DFT results

When Ni₂CuAl [I4/mmm] is calculated with DFT-PBEsol, the formation energy per atom is -0.40 eV per atom. Experimentally, Ni2CuAl (alloy, Pm-3m) has a formation enthalpy of -155.6 kJ/mol (high-temperature direct reaction calorimetry).
When SrMgZn [P4/nmm] is calculated with PBEsol+D3(BJ) (remark: doubtful: it includes the strain energy of another functional's geometry), the formation energy per atom is -0.12 eV per atom.
When ZrIrAs [P-62m] is calculated with DFT-HSE06 (remark: doubtful: it includes the strain energy of another functional's geometry), the formation energy per atom is -1.03 eV per atom.
When Sc5Ru4Rh [P4/mmm] is calculated with r²SCAN+SOC (remark: doubtful: it includes the strain energy of another functional's geometry), the formation energy per atom is -0.69 eV per atom.